DFT results

| crystal | space group | case | functional | remark | result | expt. |
|---|---|---|---|---|---|---|
| ScBN₂ | Pna2₁ | - | GLLB-SC | - | orientationally averaged effective hole mass (harmonic average) 1.094 m₀ | - |
| LiNiSeTe | R3m | 12 GPa | AM05 | - | average volume per atom 15.6 Å3/atom | - |
| K₂O₆IBr | Cm | - | PBEsol | doubtful | mean NN distance 1.980 Å | - |
| In3Cu5O4 | Cm | - | MACE-MPA-0 (machine-learned potential) | without LO-TO splitting | top zone-centre optical mode 626 1/cm | - |
| ordered Si₁.₅Ge₀.₅C | P3m1 | - | PBE | - | E_form 0.06 eV per atom | - |
| Sr₂HfZrO₆ | I4/m | +1.6% (001) biaxial strain, out-of-plane dimension fixed | PBEsol | - | strain energy E_s 6.973 meV atom⁻¹; average of the two in-plane principal stresses (tension taken as positive) 5.246 GPa | - |
| Bi₂Te₂S | R3̄m | - | LDA | without LO-TO splitting | top zone-centre optical mode 196 1/cm | - |
| SnGe4S2Se3 | R3m | - | PET-OMat-S (machine-learned potential) | - | average volume per atom 23.7 Å3/atom | - |
| Rh₂NiCu₂Al₅ | C2/m | -1.6% [010] uniaxial strain | PBEsol | - | average volume per atom 13.6 Å3/atom | - |
| CaF2-type nickel disilicide | - | - | PET-OMat-S (machine-learned potential) | - | G_VRH 39.22 GPa; E_VRH 107.7 GPa; elastic stiffness c11 178.3 GPa; elastic stiffness c12 122.8 GPa; elastic stiffness c44 49.44 GPa | - |
| Ag₃Cu₃Sn₂ | Pmm2 | - | MACE-MPA-0 (machine-learned potential) | - | softest optical mode frequency at q = 0 (negative if unstable) 38.73 1/cm | - |
| InAlO3 | P63/mmc | - | PBEsol | - | average volume per atom 10.9 Å3/atom | - |
| K₃Ni₂F₇ | I4/mmm | - | r2SCAN | - | magnetization M 0.00 μB per atom | - |
| Cs₂SnPbCl₆ | P4/mmm | - | MACE-MPA-0 (machine-learned potential) | - | E_form -1.61 eV per atom | - |
| platinum disulfide | - | two-dimensional structure | AM05 | - | CBM depth below vacuum 4.45 eV | - |
| Bi₂Te₂ClI | P3m1 | - | PBE+D3(BJ) | - | E_form -0.56 eV per atom | - |
| CoNiCu₂ | Pmm2 | +1% [001] uniaxial strain | PBE | - | maximum first-shell Co–neighbour separation r_max 2.563 Å; average transverse strain -0.293 % | - |
| SnMgO₂ | P4/nmm | - | rev-vdW-DF2 | - | average volume per atom 17.4 Å3/atom | - |
| ordered Hf₀.₂₅Ti₀.₇₅O₂ | C2/m | +0.75% [001] uniaxial strain | GFN1-xTB (tight binding) | - | orientationally averaged effective hole mass (harmonic average) 0.817 m₀; strain energy E_s 0.209 meV atom⁻¹; σ_uniaxial (tensile > 0) 0.937 GPa | - |
| Cd₄SnS₃Te₂ | I4mm | 1.5 GPa | PET-OMat-S (machine-learned potential) | - | average volume per atom 24.5 Å3/atom | - |
| VMoBr₆ | P3̄1m | - | vdW-DF-cx | - | average volume per atom 27.5 Å3/atom | - |
| Ga₂Al₂N₃As | Pm | +1% [100] uniaxial strain | PBEsol | - | average volume per atom 13.4 Å3/atom | - |
| LiTl | Fd3̄m | - | r2SCAN | - | density of states within about 0.2 eV of the Fermi energy 0.217 states/eV per atom; mean Fermi velocity ⟨v_F⟩ 7.693 10⁵ m/s; elastic stiffness c11 29.47 GPa; elastic stiffness c12 33.24 GPa; elastic stiffness c44 15.62 GPa | - |
| cobalt | Im3̄m | - | LDA | - | average volume per atom 10.3 Å3/atom | Co (Fm-3m): volume = 11.13 Å³/atom (291 K, diffraction) |